FeCoNi8 intermetallic (space group P4/m) by MACE-MPA-0 (machine-learned potential) -> formation enthalpy 0.0 eV/atom
K2Cd2STe2 (space group C2/m), point defect Se_S, sublattice concentration 1/4 by r2SCAN -> lattice parameter a 14.79 Å, b-axis lattice constant 4.566 Å, unit-cell edge length c 8.290 Å, average of the 2 shortest interatomic distances from the doping site 2.601 Å, lattice volume change on a per-atom basis 1.159 %
SbAsO3 (space group P21/c), sheet, 1 layer by rVV10 -> electron affinity 2.3 eV
vanadium molybdenum fluoride (VMoF6) (space group R-3), neutral point defect Vac_V, 32-site supercell by LDA -> net spin magnetic moment per cell 8.917 μ_B, largest atomic spin magnetic moment 2.295 μ_B
Ag2CO3 (space group P21/m), Ni substituting for C, 1 in 6 by SOGGA11 (remark: doubtful: the moment doesn't fit the electron count, so bands are partly filled on this k-mesh) -> net spin magnetic moment per cell 3.452 μ_B, largest atomic spin magnetic moment 1.829 μ_B
V5Mo4 intermetallic (space group I4/mmm) by HSE06 -> theoretical bandgap energy 0.0 eV
β-strontium cyanamide, (10-10)-oriented surface, slab thickness = 5.7 Å by r2SCAN+SOC -> VBM depth below vacuum 3.9 eV
Hf3B2Bi (space group P6_3/mmc), neutral point defect V_Hf (6-fold site), 36-atom supercell, elemental reference states by HSE06 (remark: doubtful: it includes the strain energy of another functional's geometry) -> E_form 9.0 eV
Mg2Cd2S3Se (space group P4/mmm) by PET-OMat-S (machine-learned potential) -> formation enthalpy -0.9 eV/atom
FePt4 intermetallic (space group I4/m) by r2SCAN-L -> net magnetic moment μ 0.9 μB/atom
NbZnGa intermetallic (space group P4/nmm), (001)-oriented surface, slab thickness = 13.6 Å by PBEsol+DMFT -> maximum long-time d-shell magnetic moment in the paramagnetic phase 0.247 μ_B, largest instantaneous d-electron local moment 1.822 μ_B, quasiparticle mass enhancement 1/Z 1.175
MgTiO3 (space group P-1), (100) surface, 15.1 Å film by HSE06 -> theoretical minimum direct energy gap 5.252 eV; vs measured: bulk MgTiO3 (geikielite, R-3): band gap = 3.7 eV
ScTiSi (space group P4/nmm), V substituting for Ti, 1 in 8 by r2SCAN -> density of states within about 0.4 eV of the Fermi energy 0.798 states/eV per atom
strontium zinc arsenide (SrZn2As2) (space group I4/mmm), (101)-oriented surface, slab thickness = 11.5 Å by PBEsol -> electron affinity 3.9 eV
ordered Mg0.5Cd0.5S (space group Cm), (010)-oriented surface, slab thickness = 4.1 Å by r2SCAN -> electron affinity 3.4 eV
CsCl-type cobalt monosilicide (space group Pm-3m) by WC -> density of states within about 0.4 eV of the Fermi energy 0.694 states/eV per atom, spin polarisation in the vicinity of the Fermi level -36.26 %, largest atomic spin magnetic moment 0.483 μ_B
MgCd3Se2Te2 (space group P3m1), neutral point defect V_Mg (next to 3 Se and 1 Te), 48-atom supercell, elemental reference states by MACE-MPA-0 (machine-learned potential) -> E_form 2.8 eV
Ir6SnGe2B6 (space group Fmmm) by r2SCAN -> mean atomic volume 12 Å³ per atom
GeBi2Te4 (space group I-4m2) by PBEsol -> formation enthalpy 0.0 eV/atom; vs measured: GeBi2Te4 (alloy, R-3m): formation enthalpy = -114 kJ/mol (quantitative DTA)
PdNi4AlP (space group P4/mmm), Ge substituting for Al, 1 in 4 by rVV10 -> density of states within about 0.4 eV of the Fermi energy 0.353 states/eV per atom
strontium lanthanum tantalum oxide (Sr2LaTaO6) (space group P2_1/c), neutral point defect V_Sr, 40-site supercell by PBEsol (remark: doubtful: two programs disagree under PBEsol) -> theoretical widest gap in the density of states around EF 3.312 eV
ScAu3 intermetallic (space group Pmmn), (001)-oriented surface, slab thickness = 5.0 Å by TM -> workfunction 4.6 eV
titanium aluminum vanadium carbide (TiAlV2C4) (space group C2/m), (010)-oriented surface, slab thickness = 4.4 Å by LDA (remark: doubtful: the cells may differ in a second way, such as a distortion that only some of them made, so their differences needn't come from the stated change) -> workfunction 4.7 eV
zirconium cobalt silicide (ZrCoSi) (space group P2_1/m), (010)-oriented surface, slab thickness = 5.7 Å by SG4 -> density of states within about 0.2 eV of the Fermi energy 0.913 states/eV per atom